Calculated properties

## MnNi4Pd [#216], parallel magnetic moments
BEEF-vdW results
atomic volume: 12.6 Å³/atom

## SbAuF6 [R-3]
PBEsol results
ρ: 5.441 g/cm³
mean NN distance: 1.988 Å
a-axis lattice constant: 5.346 Å
length of lattice vector c: 16.00 Å
average nearest-neighbor distance at the 6-coordinate Sb site: 1.924 Å

## α-nitrogen [#205], starting from the P213 structure
vdW-DF-cx results
calculated Eg^dir: 6.991 eV
lab value: N2 (Pa-3): optical gap 8.5 eV (film, 6 K, VUV absorption)

## BiCa3O6 [#148]
r2SCAN results
atomic volume: 14.8 Å³/atom

## O12Sm6Ta [#148]
SevenNet-l3i5 (machine-learned potential) results
arithmetic mean of the Voigt and Reuss shear moduli: 57.14 GPa
aggregate Young's modulus Y (VRH): 149.8 GPa
C11: 210.2 GPa
C12: 104.2 GPa
C13: 84.12 GPa
C33: 224.3 GPa

## hexagonal cadmium telluride, +0.8% (10-10) biaxial strain
r2SCAN results
hole effective mass (harmonic mean over directions): 0.251 m0
strain energy Es: 0.681 meV atom⁻¹
half-trace of the in-plane stress tensor (compression negative): 0.491 GPa
lab value: unstrained CdTe (F-43m): hole mass 0.72 m_e

## magnesium metasilicate post-perovskite
r2SCAN results
spectral reflectance at 589 nm: 7.615 %
refractive index at 589 nm: 1.762
589 nm extinction coefficient: 0.000
refractive index at 193 nm: 1.970
193 nm extinction coefficient: 0.053
lab value: MgSiO3 (clinoenstatite): refractive index 1.66 (at 589 nm, single listed index)

## Pt3Fe4 [R3]
HSE06 results
calculated bandgap energy: 0.00 eV